Computed values

[PBE] AuCdSn₂ (P-6m2, #187), P-6m2-type order, 75% pairs of dissimilar atoms: average volume per atom = 26.0 Å3/atom
[PBEsol] BaSrZr₂O₆ (R3m, #160): average volume per atom = 14.4 Å3/atom
[SevenNet-0 (machine-learned potential)] Pt₆CoSi (P4/mmm, #123), at a pressure of 1.5 GPa: average volume per atom = 14.8 Å3/atom
[PBE] KLaRu2Se6 (P4/mmm): average volume per atom = 24.2 Å3/atom
[SevenNet-0 (machine-learned potential)] Mg₂Cu₃Au (R-3m, #166): average volume per atom = 15.6 Å3/atom
[PET-MAD-S 1.6 (machine-learned potential)] rock-salt InP: average volume per atom = 20.7 Å3/atom; vs observed: InP (F-43m): volume = 25.41 Å³/atom (diffraction)
[r2SCAN] LiBiGe2O6 (P4/mmm), at 3 GPa: average volume per atom = 10.4 Å3/atom
[rev-vdW-DF2] hexagonal GeSb₄Te₇, (0001) in-plane biaxial strain of +1.2%: average volume per atom = 32.0 Å3/atom
[PBEsol] YRu₂P₂ (I4/mmm, #139): average volume per atom = 15.4 Å3/atom
[PBE] double perovskite Cs₂NaBiI₆: average volume per atom = 49.1 Å3/atom
[PBEsol] CsCl-type RuAl, (001) in-plane biaxial strain of -2.4%: average volume per atom = 12.9 Å3/atom; vs observed: unstrained RuAl (Pm-3m): volume = 13.39 Å³/atom (diffraction)
[LDA] AgCuS (Cmcm, #63): average volume per atom = 17.0 Å3/atom; vs observed: volume = 18.00 Å³/atom (diffraction)
[PBE+U] Ba₆Y₂Co₄O₁₅ (C2, #5): average volume per atom = 16.5 Å3/atom
[PET-OMat-S (machine-learned potential)] ordered NiSi₀.₂₅Ge₀.₇₅ (Pm, #6): average volume per atom = 13.3 Å3/atom
[PBEsol] HgCd₇S₆Te₂ (P3m1, #156), (0001) in-plane biaxial strain of +2%: average volume per atom = 27.7 Å3/atom
[PET-OMat-S (machine-learned potential)] SnGeSi (Imm2, #44): average volume per atom = 26.2 Å3/atom
[PBEsol] ordered Sc₀.₆₂₅Al₀.₃₇₅N (R-3m, #166): average volume per atom = 10.1 Å3/atom
[PBE+U] LuNi2F8 (I-42m): average volume per atom = 11.7 Å3/atom
[PET-OMat-S (machine-learned potential)] CoAl2 (P-3m1): average volume per atom = 13.7 Å3/atom
[Stillinger-Weber (force field)] ordered Cd₀.₇₅Zn₀.₂₅S (P3m1, #156), (0001) in-plane biaxial strain of -2.4%: average volume per atom = 22.6 Å3/atom
[SevenNet-0 (machine-learned potential)] Ba₂BiSbO₆ (Fm-3m, #225), -1% uniaxial strain parallel to [111]: average volume per atom = 16.2 Å3/atom; vs observed: unstrained Ba2BiSbO6 (Fm-3m): volume = 15.79 Å³/atom (diffraction)
[SevenNet-0 (machine-learned potential)] thiogallate-type CdAl₂Se₄, (001) in-plane biaxial strain of +0.8%: average volume per atom = 27.1 Å3/atom; vs observed: unstrained CdAl2Se4 (I-4): volume = 25.20 Å³/atom (diffraction)
[LDA] V₂AlC MAX phase (P6₃/mmc, #194): average volume per atom = 11.4 Å3/atom
[PET-OMAD-S (machine-learned potential)] BaPO₃ (P2₁/c, #14): average volume per atom = 17.6 Å3/atom